DFT results

monoclinic C$_{6}$H$_{8}$MnO$_{4}$ (space group C2/c) was studied in r2SCAN+rVV10, where its Pugh's ductility index (B/G) equals 2.63, its longitudinal sound velocity equals 4.88 km/s, its transverse sound velocity equals 2.45 km/s, its average sound velocity equals 2.75 km/s, its characteristic Debye temperature Θ equals 388 K and its κ$_{min}$ equals 1.2 W/m-K.

Within r2SCAN+U, monoclinic Mg$_{2}$NiO$_{6}$W (space group P2$_{1}$/c) is found to have a magnitude of C$_{Q}$(Ni) of 16.5 MHz, a highest zero-field quadrupole resonance frequency of the Ni nuclei of 8.84 MHz, an EFG V$_{zz}$ (W) of 9.76 ×10²¹ V/m² and a W-site field-gradient asymmetry parameter of 0.82.

Within r2SCAN, tetragonal AlSc$_{3}$Zn$_{2}$ (space group P4/mmm) (remark: metallic, and in good metals electrons carry most of the heat) is found to have a Pugh's ductility index (B/G) of 1.71, a longitudinal sound velocity of 5.82 km/s, a transverse sound velocity of 3.34 km/s, an average sound velocity of 3.71 km/s, a characteristic Debye temperature Θ of 415 K and a κ$_{min}$ of 0.99 W/m-K.

Within r2SCAN, tetragonal AlZn$_{2}$Zr$_{3}$ (space group P4/mmm) is found to have a number of electrons in occupied 4d states per Zr atom of 3.4, a centre of gravity of the occupied Zr 4d states with respect to the Fermi energy of -1.73 eV, a number of electrons in occupied 3d states per Zn atom of 9.9, a centre of gravity of the occupied Zn 3d states with respect to the Fermi energy of -7.26 eV, a number of electrons in occupied 3p states per Al atom of 2.3 and a centre of gravity of the occupied Al 3p states with respect to the Fermi energy of -2.74 eV.

Within r2SCAN+rVV10, trigonal BaBr$_{6}$InK (space group P$\bar{3}$1c) is found to have a number of electrons in occupied 5p states per In atom of 1.5, a number of electrons in occupied 4p states per Br atom of 5.6 and an occupied Br 4p band centre relative to the VBM of -1.09 eV.

monoclinic AuBiSnTe$_{3}$ (space group P2$_{1}$/m) was studied in r2SCAN + SOC, where its r²SCAN bandgap including SOC equals 0.43 eV.

LiMgWF6 (space group P-31c) was studied in r2SCAN+U shifted to the HSE06 gap, where its photon energy hν at the 1 per micron onset of direct absorption equals 4.92 eV, its theoretical energy difference ΔE (absorption onset minus band gap) equals 1.03 eV, its photon energy hν at the 10 per micron onset of direct absorption equals 8.11 eV, its direct contribution to the absorption coefficient at 589 nm equals 0.00 per μm and its maximum theoretical PV efficiency for a 0.5-micrometer-thick absorber (direct absorption only) equals 0.0 %.

trigonal BrF$_{2}$N$_{3}$Sr$_{6}$ (space group P$\bar{3}$m1) was studied in r2SCAN, where its V/N equals 21 Å³ per atom.

Within r2SCAN + SOC, Sc3NbCo8 (space group R3m) is found to have an orbital moment of Nb for c-axis magnetisation of -0.012 Bohr magnetons and a local orbital moment on Nb for spin quantisation along the a axis of -0.015 Bohr magnetons.

Within r2SCAN, tetragonal AlPt$_{2}$YZn (space group I$\bar{4}$m2) is found to have a lightness in the CIE L*a*b* color space of 82, a color coordinate a* of 4, a yellowness (b*) of 22 and a chroma in the CIE L*a*b* colour space of 22.

Within r2SCAN+rVV10, triclinic C$_{8}$H$_{16}$Ba$_{2}$O$_{14}$ (space group P$\bar{1}$) is found to have a second-order elastic constant C$_{45}$ of -1.9 GPa, a second-order elastic constant C$_{46}$ of 0.6 GPa and a second-order elastic constant C$_{56}$ of -2.2 GPa.

PtAu8Zn2 (space group C2/m) was studied in r2SCAN, where its V/N equals 17 Å³ per atom.

tetragonal Au$_{4}$NbZn$_{3}$ (space group P4/mmm) was studied in r2SCAN, where its bulk modulus equals 148 GPa.

hexagonal Fe$_{17}$N$_{3}$Y$_{2}$ (space group P6$_{3}$/mmc) was studied in r2SCAN, where its Y-4d N(E$_{F}$) per eV per Y atom equals 0.32, its Fe-3d N(E$_{F}$) per eV per Fe atom equals 0.33 and its N-2p N(E$_{F}$) per eV per N atom equals 0.27.

Within r2SCAN, hexagonal GaNbPt (space group P$\bar{6}$m2) is found to have a reflectivity (450 nm) of 58 %, a reflectivity (550 nm) of 55 %, a reflectivity (633 nm) of 53 % and a reflectivity (650 nm) of 53 %.

tetragonal Ca$_{2}$GeRh$_{4}$Sb$_{3}$ (space group P$\bar{4}$m2) was studied in r2SCAN, where its formation energy equals -0.7 eV per atom.

Na₂CoSi₄O₁₀ (space group P-1) was studied in r2SCAN+U, where its mean atoms-in-molecules (AIM) basin volume for Na equals 9.0 Å^3, its mean atoms-in-molecules (AIM) basin volume for Co equals 11.4 Å^3, its mean atoms-in-molecules (AIM) basin volume for Si equals 2.8 Å^3 and its mean atoms-in-molecules (AIM) basin volume for O equals 17.2 Å^3.

rhombohedral In$_{3}$Se$_{3}$Te (space group R$\bar{3}$) was studied in r2SCAN+rVV10, where its bulk modulus equals 32 GPa.

Within HSE06, orthorhombic FeN$_{2}$Na$_{2}$ (space group Ibam) is found to have a theoretical band gap of 1.0 eV.

triclinic C$_{9}$H$_{10}$N$_{4}$O$_{3}$ (space group P$\bar{1}$) was studied in r2SCAN+rVV10, where its hull distance equals 249 meV atom⁻¹, its cohesive energy (E$_{coh}$) equals 4.87 eV per atom and its crystallographic density D$_{x}$ equals 1.50 g/cm^3.

tetragonal La$_{4}$MgSc (space group P4/mmm) was studied in r2SCAN, where its La-5d N(E$_{F}$) per eV per La atom equals 0.87, its La-4f N(E$_{F}$) per eV per La atom equals 0.095 and its Sc-3d N(E$_{F}$) per eV per Sc atom equals 0.91.

As measured, LaNbO4 (monoclinic fergusonite, C2/c) has a band gap of 4.35 eV (powder, UV-vis diffuse reflectance). scheelite LaNbO$_{4}$ was studied in GW (G₀W₀@r2SCAN), where its theoretical band gap equals 6.4 eV.

Within r2SCAN, CaLaMg17 (space group R3m) is found to have a V/N of 25 Å³ per atom.

Within r2SCAN+U, monoclinic BaCoO$_{5}$Ta (space group C2/c) is found to have a number of electrons in occupied 2p states per O atom of 5.1 and an occupied O 2p band centre relative to the VBM of -2.45 eV.